Computed values

Au
functional: PET-OMAD-S (machine-learned potential)
atomic volume: 16.9 Å3/atom
expt.: volume = 16.96 Å³/atom (diffraction)

BiSbSe3 [No. 8], at 3 GPa
functional: PET-OMat-S+D3(BJ) (machine-learned potential)
atomic volume: 24.9 Å3/atom

Nb2MoGe2Si4 [No. 8]
functional: PET-OMAD-S (machine-learned potential)
atomic volume: 14.6 Å3/atom

ordered AlP0.5Sb0.5 [No. 156]
functional: PBEsol+D3
atomic volume: 24.5 Å3/atom

NbWSe3Te [No. 156], under uniaxial strain of +1% in the [1-100] direction
functional: r2SCAN+D3(BJ)
atomic volume: 22.5 Å3/atom

HfSi3C4 [No. 156], at 5 GPa
functional: PET-OMAD-S (machine-learned potential)
atomic volume: 11.3 Å3/atom

hafnium tungsten titanium oxide HfW2TiO8 [No. 10]
functional: PET-OMat-S (machine-learned potential)
remark: doubtful: it relaxed to a cell whose proportions differ from the given one's by over 8%
atomic volume: 12.1 Å3/atom

AuGaH4 [Cmmm]
functional: rev-vdW-DF2
atomic volume: 11.6 Å3/atom

hafnium zirconium niobium oxide HfZr2Nb2O10 [No. 166], biaxially strained by -1% in the (0001) plane
functional: PBE
atomic volume: 10.8 Å3/atom

CrNBr [Cmmm], at 6 GPa
functional: PET-OMat-S (machine-learned potential)
atomic volume: 14.2 Å3/atom

In5Al2P2As5 [No. 160], under uniaxial strain of +1% in the [0001] direction
functional: MACE-MPA-0 (machine-learned potential)
atomic volume: 27.0 Å3/atom

Tl-Ga-Bi compound TlGaBi2 [No. 123], under uniaxial strain of +1.6% in the [100] direction
functional: LAK
atomic volume: 33.4 Å3/atom

In5PAs2Sb2 [No. 8]
functional: PBE
atomic volume: 31.5 Å3/atom

ordered Ga0.5Al0.5 [No. 166]
functional: PBEsol
atomic volume: 16.8 Å3/atom

RuNiGe2 [Pmn21], at 15 GPa
functional: CHGNet 0.3.0 (machine-learned potential)
remark: doubtful: it relaxed to a cell whose proportions differ from the given one's by over 8%
atomic volume: 13.3 Å3/atom

CaH2GeO4 [No. 122], at 6 GPa
functional: r2SCAN
atomic volume: 9.7 Å3/atom

Cs2PbGeI6 [No. 123], at 1.5 GPa
functional: PBE
atomic volume: 44.7 Å3/atom

LiScS2 [R-3m]
functional: PET-OMAD-S+D3(BJ) (machine-learned potential)
atomic volume: 16.4 Å3/atom

In4NPSb2 [No. 160], at 1 GPa
functional: PBEsol
atomic volume: 26.5 Å3/atom

ordered AlAs0.25Sb0.75 [No. 65]
functional: PET-OMat-S (machine-learned potential)
atomic volume: 21.4 Å3/atom

TaSbV2O10 [No. 6]
functional: CHGNet 0.3.0 (machine-learned potential)
atomic volume: 13.4 Å3/atom

ordered Sn0.5Ge0.5O2 [No. 65]
functional: SevenNet-l3i5 (machine-learned potential)
atomic volume: 11.2 Å3/atom

rubidium tantalum oxide Rb3TaO8 [No. 121], under uniaxial strain of +1.2% in the [100] direction
functional: LDA
atomic volume: 15.3 Å3/atom
expt.: unstrained Rb3TaO8 (I-42m): volume = 16.76 Å³/atom (diffraction)

GaInO3 [C2/m]
functional: PBE
atomic volume: 12.2 Å3/atom
expt.: GaInO3 (P63/mmc): volume = 11.42 Å³/atom (diffraction)